{"formula": "NiTiSi", "sg": "F-43m", "case": "compare: structure", "xc": "LDA", "V0 (LDA) [Å3/atom]": 13.63, "LDA-calculated formation enthalpy ΔHf at 0 K [eV/atom]": -0.848, "expt.": "NiTiSi (Pnma): volume 13.19 Å³/atom (diffraction)"}
{"formula": "ScNiAsO6", "sg": "P312", "case": "compare: mixture", "xc": "LDA", "V0 (LDA) [Å3/atom]": 9.70, "LDA-calculated formation enthalpy ΔHf at 0 K [eV/atom]": -2.061}
{"formula": "PtLaGe", "sg": "I41md", "case": "compare: elements", "xc": "LDA", "V0 (LDA) [Å3/atom]": 21.91, "LDA-calculated formation enthalpy ΔHf at 0 K [eV/atom]": -1.091}
{"formula": "NbAl2LaBa2O9", "sg": "P-3m1", "case": "compare: mixture", "xc": "LDA", "V0 (LDA) [Å3/atom]": 11.63, "LDA-calculated formation enthalpy ΔHf at 0 K [eV/atom]": -3.431}
{"formula": "AuTeBr8", "sg": "P-1", "case": "compare: elements", "xc": "LDA", "V0 (LDA) [Å3/atom]": 29.74, "LDA-calculated formation enthalpy ΔHf at 0 K [eV/atom]": -0.201, "expt.": "volume 33.77 Å³/atom (diffraction)"}
{"formula": "ZnLaSb", "sg": "P4/nmm", "case": "compare: mixture", "xc": "LDA", "V0 (LDA) [Å3/atom]": 24.39, "LDA-calculated formation enthalpy ΔHf at 0 K [eV/atom]": -0.621}
{"formula": "YB2C2", "sg": "P4/mbm", "case": "compare: mixture", "xc": "LDA", "V0 (LDA) [Å3/atom]": 9.72, "LDA-calculated formation enthalpy ΔHf at 0 K [eV/atom]": -0.527}
{"formula": "ThSi2-type BaGe2", "case": "compare: structure", "xc": "LDA", "V0 (LDA) [Å3/atom]": 26.23, "LDA-calculated formation enthalpy ΔHf at 0 K [eV/atom]": -0.583, "expt.": "volume 27.93 Å³/atom (diffraction)"}